Q: What does GGA-PBEsol give for GaInCu2O4 in P-3m1, No. 164?
A: The a-axis length is 3.138 Å, the length of lattice vector c is 11.54 Å, the mass density is 6.338 g/cc, the mean NN distance is 1.899 Å, the minimum distance from In to its nearest neighbors is 2.146 Å and the d_max from In to its first coordination shell is 2.146 Å.

Q: What does GGA-PBEsol give for Nb3Sr2BaO9 in P4/mmm, No. 123?
A: The mass density is 6.174 g/cc, the mean NN distance is 2.178 Å, the a-axis length is 4.040 Å, the length of lattice vector c is 12.12 Å and the ⟨dNN⟩ (Nb site, 6-fold coordination) is 2.020 Å.

Q: What does PET-OMAD-S (machine-learned potential) give for In2PdSi2 in P-3m1, No. 164?
A: The average volume per atom is 20.1 Å^3/atom.

Task: estimate the HSE result for Pt3Mg2O8 in P6_3mc, No. 186.
Answer: calculated band gap 2.92 eV

Task: estimate the PBE+D3(BJ) result for 3R-molybdenum(IV) selenide (biaxial ε∥ = -3%, (0001) plane).
Answer: lowest ω_opt(Γ) (< 0 if imaginary) 170.3 cm⁻¹

Task: estimate the GGA-PBEsol result for rock-salt YS in Fm-3m.
Answer: average volume per atom 20.3 Å^3/atom
In experiments on it, the volume is 20.65 Å³/atom (diffraction).

Q: What does GGA-PBEsol give for TiMo6 in Fmmm (-2.4% biaxial strain in the (010) plane)?
A: The a-axis length is 3.051 Å, the lattice constant b is 4.561 Å, the length of lattice vector c is 30.09 Å, the mass density is 9.890 g/cc, the mean NN distance is 2.631 Å and the minimum distance from Mo to its nearest neighbors is 2.623 Å.

Q: What does EAM (force field) give for CuAl2 in P-3m1, No. 164 (+1.5% [1-100] uniaxial strain) (remark: doubtful: it relaxed to a cell whose proportions differ from the given one's by over 8%)?
A: The lowest ω_opt(Γ) (< 0 if imaginary) is 138.6 cm⁻¹.

Task: estimate the LDA result for AlGaIn2P4 in R3m, No. 160.
Answer: electron effective mass 0.10 m_0

Task: estimate the r²SCAN result for α-tungsten monoboride (-2% [110] uniaxial strain).
Answer: calculated band gap 0.00 eV
Experiment gives unstrained WB (I41/amd) a band gap of 0 eV (a metal, no gap).

Q: What does HSE03 give for SbFeO3 in R3c, No. 161?
A: The calculated band gap is 2.60 eV.

Task: estimate the LDA result for Ge4STe3 in Pm, No. 6 (+2.25% (001) biaxial strain, out-of-plane dimension fixed).
Answer: calculated Eg^dir 0.504 eV

Q: What does HSE06@PBE give for a freestanding sheet of Sn2SeTe (under an in-plane biaxial strain of +1%) (remark: doubtful: the k-points may have missed a band edge, or a crossing of bands)?
A: The IP is 4.56 eV.

Task: estimate the PBE+D3 result for AuSbS2 in C2/m, No. 12 (at 1 gigapascals).
Answer: DOS at the Fermi level 0.227 states/eV per atom and average electron speed at the Fermi level 8.456 10⁵ m/s

Task: estimate the GFN1-xTB (tight binding) result for NiCo2RuSi8 in R3m, No. 160.
Answer: average volume per atom 14.7 Å^3/atom

Task: estimate the PET-OMAD-S (machine-learned potential) result for Na4Au2SbAs in Amm2 (-1.5% biaxial strain in the (100) plane).
Answer: average volume per atom 23.2 Å^3/atom

Task: estimate the GGA-PBE result for Pb3WS6 in Fm-3m.
Answer: mass density 6.290 g/cc, mean NN distance 2.643 Å, a-axis length 10.18 Å and Pb-site bond distance averaged over the first neighbor shell 3.428 Å

Q: What does r2SCAN+rVV10 give for RhP4 in Immm, No. 71 (remark: doubtful: it includes the strain energy of another functional's geometry)?
A: The formation energy is 0.10 eV per atom.

Q: What does GGA-PBEsol give for Ga6SbPS4 in C2/m, No. 12?
A: The calculated band gap is 0.00 eV.

Q: What does PET-OMAD-S (machine-learned potential) give for PdTa in P4/nmm, No. 129?
A: The formation energy is -0.37 eV per atom.

Task: estimate the LAK result for dhcp Pd in P63/mmc.
Answer: average volume per atom 16.4 Å^3/atom
Experimentally, Pd (Fm-3m) has a volume of 14.75 Å³/atom (diffraction).

Q: What does rVV10 give for monoclinic germanium monophosphide in C2/m, No. 12?
A: The average volume per atom is 22.0 Å^3/atom.
As measured, it has a volume of 20.75 Å³/atom (90 K, diffraction).

Task: estimate the GGA-PBE result for YGa2BN4 in P3m1 (remark: doubtful: it includes the strain energy of another functional's geometry).
Answer: formation energy -0.57 eV per atom

Task: estimate the GGA-PBE result for L12 Pt3Pd (sheared by +3.6% between the [110] and [001] axes) (remark: doubtful).
Answer: average electron speed at the Fermi level 2.796 10⁵ m/s

Q: What does GGA-PBE give for Ge2Si in Imm2, No. 44 (at 8 gigapascals)?
A: The directional harmonic mean hole mass ⟨1/mh*⟩⁻¹ is 0.140 m_0.

Task: estimate the GGA-PBEsol result for elemental sulfur (S) in P3_221, No. 154.
Answer: B0 13 GPa
Experiment gives S (orthorhombic, Fddd) a bulk modulus of 7.7 GPa.

Q: What does GGA-PBEsol give for ScInN2 in P-4m2, No. 115 (biaxial ε∥ = -0.5%, (001) plane) (remark: without LO-TO splitting)?
A: The maximum zone-center phonon frequency (no LO-TO splitting) is 593 cm⁻¹.

Task: estimate the GGA-PBE result for Al2V3N in P4_132, No. 213.
Answer: mean density of states in a window of roughly ±0.4 eV centred on EF 0.593 states/eV per atom

Q: What does SevenNet-0+D3(BJ) (machine-learned potential) give for AlGaAsSb in Pmm2, No. 25 (biaxial ε∥ = -2%, (001) plane) (remark: without LO-TO splitting)?
A: The maximum zone-center phonon frequency (no LO-TO splitting) is 319 cm⁻¹.

Task: estimate the GGA-PBEsol result for lanthanum oxide chloride (LaOCl) in P4/nmm, No. 129.
Answer: a-axis length 4.071 Å, length of lattice vector c 6.839 Å, mass density 5.578 g/cc and mean NN distance 2.612 Å
Measurements on it find a = 4.113, c = 6.871 Å (PbFCl type, X-ray diffraction) and a density of 5.41 g/cm³.

Task: estimate the GGA-PBE result for CSi3 in P-4m2, No. 115 (at 6 gigapascals).
Answer: a-axis length 3.385 Å, length of lattice vector c 4.966 Å, mass density 2.809 g/cc, mean NN distance 2.035 Å, minimum distance from Si to its nearest neighbors 1.962 Å and d_max from Si to its first coordination shell 2.256 Å

Task: estimate the LDA result for Ge3Cl8 in P2_1/c, No. 14.
Answer: calculated band gap 1.44 eV